DFT results

With DFT (PBE), we obtain for monoclinic PbSrS2O6 (Pm) an average distance from Pb to its 9 nearest neighbors of 2.772 Å and an average distance from Sr to its 9 nearest neighbors of 2.745 Å.
With DFT (PBEsol), we obtain for the (10-10) surface plane of WZ AlAs (13.9 Å thick) an E_surf of 0.7 J/m^2.
With DFT (PBEsol), we obtain for the (10-10) surface plane of trigonal GaInCu2O4 (P-3m1) (5.4 Å thick) an ionization potential (IP) of 5.1 eV.
With HSE06@PBE, we obtain for the (110) surface of 3C-SiC (F-43m) (9.2 Å film, hydrogen-capped) a computed band gap of 3.0 eV. Experiment gives bulk SiC (cubic 3C zincblende, F-43m) a band gap of 2.4 eV.
With PET-MAD-S 1.6+D3(BJ) (machine-learned potential), we obtain for SbAs7S12 (Pm) a largest normal-mode wavenumber at the simulation cell's Brillouin-zone center of 387.0 cm^-1 and an enthalpy of mixing ΔH_mix from the Pnma end members Sb2S3 and As2S3 of 4.772 meV atom⁻¹.
Calculations on monoclinic PtZrS2Se2 (Pm) with DFT (LDA) yield a computed minimum direct band gap of 0.603 eV.
With DFT (LDA), we obtain for Cd_Sc in a sheet of BiScSb2Se6 (1/4 substitution) (remark: doubtful) an electron work function of 6.0 eV.
With DFT (PBEsol), we obtain for the (11-20) surface plane of hexagonal WSiC2 (P63mc) (4.6 Å thick) a mean nearest-neighbor separation of 1.876 Å, a film thickness t from the outermost nuclear positions of 3.207 Å and a shortest interatomic contact of 1.821 Å.
With DFT (r2SCAN), we obtain for a 2D sheet of CrTa3Te7Se a D(E) averaged from about 0.4 eV below to about 0.4 eV above E_F of 0.365 states/eV per atom, a DOS spin polarization near E_F of 14.75 % and a largest local spin magnetic moment μ_spin of 2.185 μ_B.
Calculations on Sc substituting for Hf in tetragonal SrHfO3 (I4/mcm) (1 in 8) with PBEsol+U (remark: doubtful: the moment doesn't fit the electron count, so bands are partly filled on this k-mesh) yield a total spin magnetic moment of the cell of 0.734 μ_B and a largest local spin magnetic moment μ_spin of 0.054 μ_B.
Calculations on neutral v_Cl (1-fold site) in orthorhombic Sn2KCl5 (Fmmm) (supercell of 32 atoms) with DFT (PBE) yield an average outward movement of the atoms coordinating the defect site of -0.514 Å and a maximum host-atom displacement of 0.689 Å.
With DFT (PBEsol), we obtain for the (001) surface plane of B1 PbS (11.8 Å thick) an E_surf of 0.2 J/m^2.
Calculations on neutral v_As (7-fold site) in orthorhombic In2Ca3As4 (Pnnm) (supercell of 36 atoms) with optB88-vdW (remark: doubtful) yield a total spin magnetic moment of the cell of 0.323 μ_B and a largest local spin magnetic moment μ_spin of 0.062 μ_B.
With DFT (PBE), we obtain for the (11-20) surface of BaSnF6 (R-3) (11.4 Å film) a mean nearest-neighbor separation of 2.090 Å, a film thickness t from the outermost nuclear positions of 10.46 Å and a shortest interatomic contact of 1.978 Å.
With DFT (PBEsol), we obtain for the (11-20) surface of WC-type NbN (P-6m2) (5.9 Å film) an electron work function of 4.1 eV. Experiment gives NbN (phase not stated) a work function of 3.92 eV.
With HSE06@PBE, we obtain for the (11-20) surface plane of N-phase NbNaO3 (10.8 Å thick) an ionization potential (IP) of 7.7 eV.
Calculations on rhombohedral TiMg2GeO6 (R3) with DFT (PBE) (remark: doubtful: it includes the strain energy of another functional's geometry) yield an enthalpy of mixing ΔH_mix from the R32 end members MgGeO3 and MgTiO3 of 3.581 meV atom⁻¹.
Calculations on the (11-20) surface plane of rhombohedral YbBaPBr (R3m) (4.4 Å thick) with DFT (PBE) (remark: 4f levels left out) yield an ionization potential (IP) of 3.4 eV.
Calculations on neutral v_N (next to 4 In and 2 Sc) in tetragonal ordered Sc0.5In0.5N (P4/mmm) (32-atom supercell, elemental reference states) with DFT (LDA) (remark: doubtful: it includes the strain energy of another functional's geometry) yield a defect formation energy of 2.1 eV.
Calculations on Br_Te (site 2 of 2) in monoclinic ordered MgS0.75Te0.25 (Pm) (1/4 substitution) with DFT (PBE) (remark: doubtful: it includes the strain energy of another functional's geometry) yield a substitution energy of 0.5 eV.
Calculations on the (010) surface plane of monoclinic ordered Sn0.5Ge0.5Te (Cm) (4.3 Å thick) with HSE06@PBE yield a computed band gap of 0.8 eV.
Calculations on the (11-20) surface plane of rhombohedral ZnSiP2 (R3m) (7.5 Å thick) with DFT (PBE) yield an E_vac − E_CBM of 4.8 eV.
Calculations on the (010) surface of SrGa2In2 (Imm2) (9.8 Å film) with PBE+D4 (remark: doubtful: it includes the strain energy of another functional's geometry) yield an E_surf of 0.7 J/m^2.
Calculations on the (11-20) surface plane of trigonal In3P2Sb (P3m1) (4.4 Å thick) with DFT (PBE) yield an E_surf of 0.3 J/m^2.